Benchmark for A15 Mo3Ge

### Density
| source | value | notes |
|---|---|---|
| r2SCAN meta-GGA | 9.96 g/cm³ | calculated |
| DFT (PBE) | 9.796 g/cm³ | calculated |
| DFT (PBEsol) | 10.12 g/cm³ | calculated |
| DFT-LDA | 10.27 g/cm³ | calculated |
| expt. | 9.97 g/cm³ | β-W type, X-ray density |
| expt. | 9.7 g/cm³ | cubic |

### Resistivity at 300 K
| source | value | notes |
|---|---|---|
| r2SCAN meta-GGA | 15 μΩ cm | calculated |
| phonons alone in r²SCAN, at 300 K | 15.12 μΩ cm | calculated |
| DFT (PBEsol) | 14.97 μΩ cm | calculated |
| expt. | 33.5 μΩ cm | - |

### Band gap
| source | value | notes |
|---|---|---|
| HSE06 hybrid DFT | 0.00 eV | calculated |
| optB88-vdW | 0.00 eV | calculated |
| TPSS | 0.00 eV | calculated |
| DFT-LDA | 0.00 eV | calculated |
| r²SCAN+SOC | 0.00 eV | calculated |
| vdW-DF | 0.00 eV | calculated |
| BLYP | 0.00 eV | calculated |
| WC | 0.00 eV | calculated |
| MS1 | 0.00 eV | calculated |
| r2SCAN meta-GGA | 0.00 eV | calculated |
| r²SCAN+rVV10 | 0.00 eV | calculated |
| vdW-DF-cx | 0.00 eV | calculated |
| DFT (PBE) | 0.00 eV | calculated |
| DFT (PBEsol) | 0.00 eV | calculated |
| expt. | 0 eV | a metal, no gap |